| Crystal | Symmetry | System | measured | Theory | Result |
|---|---|---|---|---|---|
| copper tin oxide (Cu₃SnO₅) | Cm | - | - | r²SCAN+rVV10 | crystallographic density Dx 6.32 g/cm³; decomposition energy (negative if stable) 186 meV atom⁻¹; atomization energy per atom 4.35 eV per atom |
| lanthanum titanium oxide (LaTi₃O₆) | P2₁/m | - | - | r²SCAN+U | crystallographic density Dx 5.19 g/cm³; decomposition energy (negative if stable) 25 meV atom⁻¹ |
| zinc zirconium nitride (ZnZrN) | P4/nmm | - | - | r2SCAN | atomic volume 12.8 Å³/atom |
| ScIBr | R3m | - | - | r²SCAN+rVV10 | crystallographic density Dx 4.74 g/cm³; decomposition energy (negative if stable) 29 meV atom⁻¹; atomization energy per atom 3.90 eV per atom |
| Mg4Ni2GeO8 | I4/mmm | - | - | r2SCAN | enthalpy of formation -2.30 eV per atom |
| zirconium tantalum carbide (ZrTa₂C₂) | R3m | - | - | r2SCAN | crystallographic density Dx 11.67 g/cm³; decomposition energy (negative if stable) 87 meV atom⁻¹; atomization energy per atom 8.10 eV per atom; density of states at the Fermi energy 0.27 per eV per atom |
| Zn₂TeSe | P-4m2 | - | ZnSe0.5Te0.5 (alloy, F-43m): band gap = 2.3 eV | r²SCAN+rVV10 | calculated Eg^dir 1.47 eV |
| Nb3N4 | Cmcm | no spin | - | r2SCAN | crystallographic density Dx 6.92 g/cm³; atomization energy per atom 6.69 eV per atom; density of states at the Fermi energy 0.216 per eV per atom |
| SrCo2Rh3 | P6/mmm | - | - | r2SCAN | crystallographic density Dx 8.46 g/cm³; decomposition energy (negative if stable) 119 meV atom⁻¹; atomization energy per atom 4.63 eV per atom; density of states at the Fermi energy 0.81 per eV per atom |
| calcium ruthenium germanide (Ca₃Ru₄Ge₄) | I-43m | - | - | r2SCAN | magnetization M 0.00 μB/atom |
| Na2HgTe2 | I-42d | - | - | r²SCAN+rVV10 | magnetization M 0.00 μB/atom |
| ZrCrSe₃F | P-1 | - | - | r²SCAN+rVV10 | atomic volume 21.0 Å³/atom |
| Fe-Co-Ga compound Fe₂Co₅Ga | P4/mmm | - | - | r2SCAN | bulk elastic modulus 190 GPa |
| LiBe3AlC2H2 | P63mc | - | - | HSE06 | calculated VBM–CBM gap 2.05 eV |
| AlIn₂AsSe₃ | Cm | - | - | r²SCAN+rVV10 | enthalpy of formation -0.67 eV per atom |
| KSrV2O5F | P4/mmm | - | - | r2SCAN | bulk elastic modulus 160 GPa |
| Mn₃SrSb₂O₉ | P6₃/mcm | - | - | r²SCAN+U | atomic volume 13.2 Å³/atom |
| strontium lanthanum cobalt oxide (Sr₂LaCoO₅) | C2 | - | - | r²SCAN+U | site magnetic moment (max.) 2.86 Bohr magnetons; saturation magnetization 0.00 T; energy of the lowest non-ferromagnetic order relative to the ferromagnetic state -68 meV per magnetic atom |
| iron titanium telluride (FeTiTe) | F-43m | - | - | derived from r²SCAN and from the RPA on formation and cohesion (on r²SCAN's orbitals) | formation energy difference (RPA − DFT) -0.11 eV per atom |
| gallium carbide (Ga₂C) | P-1 | - | - | r2SCAN | magnetization M 0.00 μB/atom |
| titanium niobium tungsten selenide (Ti₂Nb₇WSe₁₆) | P-6m2 | double counting: fixed, bands: r2scan, kelvin: 600 | - | r²SCAN+DMFT at 600 K with a fixed double counting | proportion of states on the magnetic ions at the poorer edge of the DMFT band gap, defined as 0 if the gap is absent or set by a broad band 0.00 % |
| copper technetium oxide (Cu₂TcO₃) | P6₃/mcm | - | - | r²SCAN+U | crystallographic density Dx 6.21 g/cm³; decomposition energy (negative if stable) 86 meV atom⁻¹ |
| Ti8Ta6N11 | R-3m | - | - | r2SCAN | magnetization M 0.00 μB/atom |
| copper zinc manganese oxide (Cu₂ZnMn₃O₈) | P4₃32 | - | - | HSE06+D3 | enthalpy of formation -1.39 eV per atom |
| technetium zinc silicide (Tc₂ZnSi₃) | C2/c | - | - | r2SCAN | magnetization M 0.00 μB/atom |
| Ba3O2(O2) | Cmcm | - | - | r2SCAN | enthalpy of formation -2.41 eV per atom |
| Re₂PCl₁₃ | P2₁/m | - | - | HSE06 | calculated VBM–CBM gap 2.77 eV |
| iron oxide (FeO) | Pm-3m | - | FeO (Fm-3m): formation enthalpy = -272 kJ/mol, or -1.41 eV/atom (powder, tabulated thermochemical value) | r²SCAN+U | enthalpy of formation -1.09 eV per atom |
| SnPb₂SrTeSe₃ | Pmmm | - | - | r²SCAN+rVV10 | crystallographic density Dx 6.74 g/cm³; decomposition energy (negative if stable) 62 meV atom⁻¹; atomization energy per atom 3.72 eV per atom; density of states at the Fermi energy 0.00 per eV per atom |
| strontium indium ruthenium oxide (SrIn₂RuO₆) | P2₁/c | - | - | r2SCAN | crystallographic density Dx 6.80 g/cm³; decomposition energy (negative if stable) 58 meV atom⁻¹; atomization energy per atom 4.89 eV per atom; density of states at the Fermi energy 0.10 per eV per atom |
| Sb2Si3S6 | P-1 | - | - | r²SCAN+rVV10 | enthalpy of formation -0.59 eV per atom |
| Mn3RhN | Amm2 | - | - | r2SCAN | enthalpy of formation -0.33 eV per atom |